Calculations on ScNiRhSi3 (I4/mmm) with r2SCAN yield a mean atomic volume of 14.8 Å^3/atom. With PBE0, we obtain for PbCd2F6 (Immm) a mean atomic volume of 14.6 Å^3/atom. Calculations on VMoPd6 (P6_3/mmc) with r2SCAN yield a mean atomic volume of 14.8 Å^3/atom. With r2SCAN, we obtain for CsKCdO2 (Pnma) a mean atomic volume of 20.6 Å^3/atom. Calculations on NaRuO3 (C2/m) with r2SCAN+rVV10 yield a mean atomic volume of 13.2 Å^3/atom. Calculations on Ti4TcSi2B (Ima2) with r2SCAN yield a mean atomic volume of 13.9 Å^3/atom. Calculations on V2ReO6 (P4_2/mnm) with r2SCAN+U yield a mean atomic volume of 10.4 Å^3/atom. Calculations on Pb2MoO5 (C2/m) with r2SCAN+rVV10 yield a mean atomic volume of 16.9 Å^3/atom. Experiment gives it a volume of 16.98 Å³/atom (diffraction).